DFT results

Within DFT (PBEsol), KC (I41/acd) is found to have a density of 1.653 g/cm³, a mean distance to the nearest neighbour of 2.123 Å, a lattice constant a of 7.548 Å, a lattice constant c of 14.41 Å and a mean distance from the K site to its 6 nearest neighbours of 3.024 Å. Experimentally, it has a density of 1.62 g/cm³ (X-ray) and a = 7.594, c = 14.664 Å (298 K, powder X-ray diffraction).
Within DFT (PBEsol), NaTiNBr (R3m) (+1.5% biaxial strain in the (0001) plane) (remark: doubtful) is found to have a density of states within about 0.2 eV of the Fermi level of 0.338 states/eV per atom and a spin polarisation near the Fermi level of 68.99 %.
Within SevenNet-l3i5 (machine-learned potential), Bi2Sr4O (I4/mmm) is found to have a volume of 32 Å³/atom.
TiNbRu2 (P4/mmm) was studied in DFT (r2SCAN), where its energy of formation equals -0.6 eV/atom.
Within MACE-MPA-0 (machine-learned potential), MnS (P63/mmc) is found to have a volume of 17 Å³/atom. In the lab, MnS (F-43m) shows a volume of 21.95 Å³/atom (diffraction).
TaWMoP3 (P3m1) (+4.5% uniaxial strain along [0001], other dimensions held) was studied in PET-MAD-S 1.6 (machine-learned potential), where its energy relative to the unstrained cell equals 39.42 meV/atom and its uniaxial stress, positive in tension equals 18.59 GPa.
Within DFT (PBE), Rh2SrP2 (I4/mmm) (in the BaRh2P2 lattice) is found to have a resistivity times mean free path, ρλ (along c) of 16.41 10⁻¹⁶ Ω m².
GaCoTl2F7 (Imma) was studied in PBE+U, where its net moment equals 0.0 μB/atom.
NaInO2 (R-3m) (-1% uniaxial strain along [11-20]) was studied in DFT (PBEsol), where its calculated band gap equals 2.0 eV. When unstrained NaInO2 (R-3m) is measured, the band gap is 3.9 eV (powder).
HfAl4C4 (P-3m1) was studied in DFT (PBE), where its energy of formation equals -0.3 eV/atom.
TiPtSi2 (Pmmm) (-1.2% uniaxial strain along [010]) was studied in DFT (PBE), where its density of states within about 0.4 eV of the Fermi level equals 0.556 states/eV per atom.
Within PET-OMat-S (machine-learned potential), TiCaAsBr (Pmm2) is found to have a lowest optical phonon at the zone centre (negative if imaginary) of 53.00 cm⁻¹.
Within DFT (PBEsol), PbCsI3 (I4/mcm) is found to have a volume of 47 Å³/atom. As measured, PbCsI3 (Pnma) has a volume of 44.39 Å³/atom (293 K, diffraction).
Co3Mo4 (R3) (under an applied pressure of 10 GPa) was studied in DFT (PBE), where its largest spin moment on one atom equals 0.194 μB.
Within DFT (PBE), V3Ca2NaO10 (P4/mmm) (remark: doubtful: the gap is so narrow that the bands may be inverted) is found to have a mean electron mass of 0.33 m_e.
GaAl2Sb3 (I-4m2) (-0.5% uniaxial strain along [001]) was studied in MACE-MPA-0 (machine-learned potential), where its energy relative to the unstrained cell equals 0.105 meV/atom and its uniaxial stress, positive in tension equals -0.225 GPa.
ordered In0.5Al0.5As0.75P0.25 (P1) was studied in DFT (PBE), where its energy relative to the Fmm2 order equals 0.772 meV/atom.
Within CHGNet 0.3.0 (machine-learned potential), D019 Ti3Sn (P63/mmc) is found to have a volume of 18 Å³/atom.
LuAu2In (Fm-3m) was studied in DFT (PBE), where its density of states within about 0.2 eV of the Fermi level equals 0.419 states/eV per atom, its mean Fermi velocity equals 9.008 10⁵ m/s, its Drude plasma energy (mean over directions) equals 6.656 eV and its resistivity times mean free path, ρλ (mean over directions) equals 10.80 10⁻¹⁶ Ω m².
β-Ti was studied in DFT (PBEsol), where its density of states within about 0.2 eV of the Fermi level equals 2.169 states/eV per atom and its mean Fermi velocity equals 3.115 10⁵ m/s.
Within SevenNet-l3i5 (machine-learned potential), Ag3Pt (Pm-3m) ((001)-plane biaxial strain: +2.25%) is found to have a volume of 17 Å³/atom.
Al2Zn3Pd3 (Pmm2) (under an applied pressure of 12 GPa) was studied in PET-OMat-S (machine-learned potential), where its volume equals 14 Å³/atom.
Within DFT (PBE), α-cristobalite SiO2 (P43212) (uniaxial [110] strain of +2%) is found to have a volume of 15 Å³/atom. When unstrained SiO2 (P41212) is measured, the volume is 14.27 Å³/atom (diffraction).
Within HSE06@PBE, Al2AsSbO8 (P222) is found to have a calculated smallest direct gap of 4.244 eV.
cubic TaNaO3 (shear strain of +3% between the [110] and [001] directions) was studied in vdW-DF-C09, where its hole mass (harmonic mean over directions) equals 1.587 m_e, its energy relative to the unstrained cell equals 2.838 meV/atom and its shear stress equals 2.458 GPa.
Within DFT (PBEsol), BiNbLi2O6 (R-3) (remark: doubtful: it includes the strain energy of another functional's geometry) is found to have an energy of formation of -2.0 eV/atom.
Within PET-OMat-S+D3(BJ) (machine-learned potential), MoSTe (R3m) ((0001)-plane biaxial strain: +1.2%) is found to have an energy relative to the unstrained cell of 4.062 meV/atom and a mean in-plane stress, positive in tension of 2.682 GPa.
Within rSCAN, AlYN2 (C2) is found to have a hole mass (harmonic mean over directions) of 0.499 m_e.
Within DFT (PBE), Ni3Cu3Al2 (P-4m2) (remark: doubtful: it includes the strain energy of another functional's geometry) is found to have an energy of formation of -0.3 eV/atom.
PdCrO2 (C2/m) (+2% biaxial strain in the (001) plane) was studied in DFT (PBEsol), where its volume equals 11 Å³/atom.
Within hybrid DFT (HSE06), FeScLa2O6 (P-6m2) (in the La2ScAlO6 lattice) is found to have a largest spin moment on one atom of 3.836 μB.
Within HSEsol, GeTiO4 (Cmmm) (on the lattice of GeSiO4) is found to have a calculated smallest direct gap of 3.144 eV.